1. ordered Mg0.5Cd0.5Se0.5S0.5 (P3m1): r2SCAN+rVV10 shifted to the HSE06 gap long-wavelength refractive index 2.18, high-frequency dielectric constant ε∞ 4.76, index of refraction n for 589 nm light 2.29, birefringence Δn at long wavelengths 0.026, birefringence at 589 nm 0.029, Abbe coefficient 12
2. NiP3O9 (Pccn): r2SCAN+U shifted to the HSE06 gap long-wavelength refractive index 1.98, high-frequency dielectric constant ε∞ 3.93, index of refraction n for 589 nm light 2.58, birefringence Δn at long wavelengths 0.249, birefringence at 589 nm 0.463, photon energy hν at the 1 per micron onset of direct absorption 2.26 eV
3. BaAg4Cu3F12 (Im-3): r2SCAN shifted to the HSE06 gap long-wavelength refractive index 1.69, high-frequency dielectric constant ε∞ 2.85, index of refraction n for 589 nm light 1.75, Abbe coefficient 12, photon energy hν at the 1 per micron onset of direct absorption 3.12 eV, calculated onset energy in excess of the band gap Eg 0.05 eV
4. K3La2ScSe6 (C2/m): r2SCAN+rVV10 shifted to the HSE06 gap long-wavelength refractive index 2.29, high-frequency dielectric constant ε∞ 5.26, index of refraction n for 589 nm light 2.46, birefringence Δn at long wavelengths 0.144, birefringence at 589 nm 0.201, Abbe coefficient 9.4
5. K2LaYTe4 (P2/m): r2SCAN shifted to the HSE06 gap with spin–orbit coupling long-wavelength refractive index 2.47, high-frequency dielectric constant ε∞ 6.08, index of refraction n for 589 nm light 2.80, birefringence Δn at long wavelengths 0.169, birefringence at 589 nm 0.320, photon energy hν at the 1 per micron onset of direct absorption 2.50 eV
6. ZrHSeBr (R3m): r2SCAN+rVV10 shifted to the HSE06 gap long-wavelength refractive index 2.72, high-frequency dielectric constant ε∞ 7.40, index of refraction n for 589 nm light 2.99, birefringence Δn at long wavelengths 0.238, birefringence at 589 nm 0.370, photon energy hν at the 1 per micron onset of direct absorption 2.72 eV
7. C5H5N9O6 (P-1): r2SCAN+rVV10 shifted to the HSE06 gap long-wavelength refractive index 1.84, high-frequency dielectric constant ε∞ 3.39, index of refraction n for 589 nm light 1.92, birefringence Δn at long wavelengths 0.431, birefringence at 589 nm 0.491, Abbe coefficient 13
8. Rb2Ag2ThSe4 (C2/m): r2SCAN+rVV10 shifted to the HSE06 gap long-wavelength refractive index 2.41, high-frequency dielectric constant ε∞ 5.82, index of refraction n for 589 nm light 2.63, birefringence Δn at long wavelengths 0.141, birefringence at 589 nm 0.221, photon energy hν at the 1 per micron onset of direct absorption 2.43 eV
9. C11H9AgClN3S (P-1): r2SCAN+rVV10 shifted to the HSE06 gap long-wavelength refractive index 1.90, high-frequency dielectric constant ε∞ 3.61, index of refraction n for 589 nm light 1.96, birefringence Δn at long wavelengths 0.484, birefringence at 589 nm 0.558, Abbe coefficient 18
10. AgBiCr2O8 (P-3m1): r2SCAN shifted to the HSE06 gap long-wavelength refractive index 2.23, high-frequency dielectric constant ε∞ 4.96, index of refraction n for 589 nm light 2.36, birefringence Δn at long wavelengths 0.044, birefringence at 589 nm 0.100, Abbe coefficient 11
11. Fr2LuAgBr6 (Fm-3m): r2SCAN+rVV10 shifted to the HSE06 gap long-wavelength refractive index 1.89, high-frequency dielectric constant ε∞ 3.56, index of refraction n for 589 nm light 1.93, Abbe coefficient 29, photon energy hν at the 1 per micron onset of direct absorption 4.77 eV, calculated onset energy in excess of the band gap Eg 0.44 eV
12. ordered Rb1.5Na0.5PuSe3 (C2/m): r2SCAN+rVV10 shifted to the HSE06 gap long-wavelength refractive index 2.40, high-frequency dielectric constant ε∞ 5.78, index of refraction n for 589 nm light 2.84, birefringence Δn at long wavelengths 0.346, birefringence at 589 nm 0.784, photon energy hν at the 1 per micron onset of direct absorption 1.55 eV
13. Rb2TcI4Cl2 (C2/m): r2SCAN+rVV10 shifted to the HSE06 gap long-wavelength refractive index 2.19, high-frequency dielectric constant ε∞ 4.80, index of refraction n for 589 nm light 2.59, birefringence Δn at long wavelengths 0.268, birefringence at 589 nm 0.714, photon energy hν at the 1 per micron onset of direct absorption 2.20 eV
14. ordered In0.5Al0.5N (I-42d): r2SCAN shifted to the HSE06 gap long-wavelength refractive index 2.28, high-frequency dielectric constant ε∞ 5.19, index of refraction n for 589 nm light 2.40, birefringence Δn at long wavelengths 0.046, birefringence at 589 nm 0.041, photon energy hν at the 1 per micron onset of direct absorption 2.61 eV
15. CaAg2GeS4 (I-42m): r2SCAN shifted to the HSE06 gap long-wavelength refractive index 2.48, high-frequency dielectric constant ε∞ 6.14, index of refraction n for 589 nm light 2.66, birefringence Δn at long wavelengths 0.206, birefringence at 589 nm 0.283, photon energy hν at the 1 per micron onset of direct absorption 2.60 eV
16. ZnInGaS4 (I-4): r2SCAN shifted to the HSE06 gap long-wavelength refractive index 2.32, high-frequency dielectric constant ε∞ 5.38, index of refraction n for 589 nm light 2.44, birefringence Δn at long wavelengths 0.008, birefringence at 589 nm 0.005, Abbe coefficient 15
17. Zn3AsAt3 (Pm): r2SCAN shifted to the HSE06 gap with spin–orbit coupling long-wavelength refractive index 2.66, high-frequency dielectric constant ε∞ 7.08, index of refraction n for 589 nm light 2.89, birefringence Δn at long wavelengths 0.049, birefringence at 589 nm 0.048, photon energy hν at the 1 per micron onset of direct absorption 1.30 eV
18. Bi2MgPdO6 (P2_1/c): r2SCAN shifted to the HSE06 gap long-wavelength refractive index 2.65, high-frequency dielectric constant ε∞ 7.03, index of refraction n for 589 nm light 2.95, birefringence Δn at long wavelengths 0.187, birefringence at 589 nm 0.327, photon energy hν at the 1 per micron onset of direct absorption 2.36 eV
19. Ca2MnZrO6 (P2_1/c): r2SCAN+U shifted to the HSE06 gap long-wavelength refractive index 2.19, high-frequency dielectric constant ε∞ 4.81, index of refraction n for 589 nm light 2.28, birefringence Δn at long wavelengths 0.012, birefringence at 589 nm 0.016, Abbe coefficient 18
20. C8H12N2NiO4S (Pmc2_1): r2SCAN+rVV10 shifted to the HSE06 gap long-wavelength refractive index 1.70, high-frequency dielectric constant ε∞ 2.89, index of refraction n for 589 nm light 1.73, birefringence Δn at long wavelengths 0.084, birefringence at 589 nm 0.092, Abbe coefficient 42
21. Ag2HgGeTe2S2 (C2): r2SCAN+rVV10 shifted to the HSE06 gap long-wavelength refractive index 3.11, high-frequency dielectric constant ε∞ 9.68, index of refraction n for 589 nm light 3.38, birefringence Δn at long wavelengths 0.157, birefringence at 589 nm 0.461, photon energy hν at the 1 per micron onset of direct absorption 0.89 eV
22. Rb3Sc2Cl9 (R-3c): r2SCAN+rVV10 shifted to the HSE06 gap long-wavelength refractive index 1.74, high-frequency dielectric constant ε∞ 3.02, index of refraction n for 589 nm light 1.77, birefringence Δn at long wavelengths 0.021, birefringence at 589 nm 0.023, Abbe coefficient 35
23. C12H12N2O4 (P-1): r2SCAN+rVV10 shifted to the HSE06 gap long-wavelength refractive index 1.74, high-frequency dielectric constant ε∞ 3.04, index of refraction n for 589 nm light 1.78, birefringence Δn at long wavelengths 0.334, birefringence at 589 nm 0.377, Abbe coefficient 24
24. zinc monoantimonide (P2_1/c): r2SCAN+rVV10 shifted to the HSE06 gap long-wavelength refractive index 4.64, high-frequency dielectric constant ε∞ 21.6, index of refraction n for 589 nm light 4.89, birefringence Δn at long wavelengths 0.983, birefringence at 589 nm 1.682, photon energy hν at the 1 per micron onset of direct absorption 0.55 eV [lab value: ZnSb (Pbca): refractive index 4.51 (single crystal, along a, polarised mid-infrared interference fringes)]